Calculated properties

[MS2] spinel CoCr2O4 in Fd-3m: Co spin magnetic moment m_s = 2.36 μB, Cr spin magnetic moment m_s = 2.37 μB
[optB88-vdW] CoTiO3 in R-3: Co spin magnetic moment m_s = 2.41 μB; vs experiment: ordered moment = 3.08 μB (for Co, at 1.5 K, by neutron diffraction, on a powder)
[r²SCAN+rVV10] orthorhombic dicobalt silicide: Co spin magnetic moment m_s = 1.06 μB
[r²SCAN0] trirutile cobalt(II) tantalate: Co spin magnetic moment m_s = 2.67 μB
[r²SCAN+rVV10] Co₂MnGe (cobalt manganese germanide) in Fm-3m: Co spin magnetic moment m_s = 1.04 μB, Mn spin magnetic moment m_s = 3.15 μB; vs experiment: ordered moment = 0.93 μB (for Co, XMCD), ordered moment = 3.61 μB (for Mn, spin moment, neutron scattering)
[GGA-PBE] Heusler Co2TiAl in Fm-3m: Co spin magnetic moment m_s = 0.62 μB; vs experiment: ordered moment = 0.35 μB (for Co)
[GGA-PBEsol] hcp cobalt metal in P6₃/mmc: Co spin magnetic moment m_s = 1.64 μB; vs experiment: ordered moment = 1.71 μB (powder, for Co)
[optB86b-vdW] cobalt monoboride in Pnma: Co spin magnetic moment m_s = 0.00 μB
[BEEF-vdW] cattierite (cobalt disulphide): Co spin magnetic moment m_s = 0.96 μB; vs experiment: ordered moment = 0.882 μB (pyrite type, single crystal, for Co, 20 K, unpolarised neutron diffraction)
[revPBE+D3] alpha-dicobalt silicate (remark: D3 may have made this false): Co spin magnetic moment m_s = 2.47 μB; vs experiment: ordered moment = 3.9 μB (for Co, 4.2 K, Co1 (4a) site, neutron diffraction)
[GGA-PBE] LuCo3 in R-3m: Co spin magnetic moment m_s = 1.53 μB
[BEEF-vdW] intermetallic Co₂MnSn in Fm-3m: Co spin magnetic moment m_s = 1.01 μB, Mn spin magnetic moment m_s = 3.25 μB; vs experiment: ordered moment = 0.75 μB (L2_1, for Co), ordered moment = 4 μB (L2_1, for Mn)
[vdW-DF-cx] CoP in Pnma: Co spin magnetic moment m_s = 0.00 μB
[vdW-DF3-opt2] LuCo₃B₂ (lutetium cobalt boride) in P6/mmm: Co spin magnetic moment m_s = 0.00 μB
[AM05] LuCoC₂ (lutetium cobalt carbide) in Amm2: Co spin magnetic moment m_s = 0.00 μB
[MS2] alpha-cobalt diiodide: Co spin magnetic moment m_s = 2.52 μB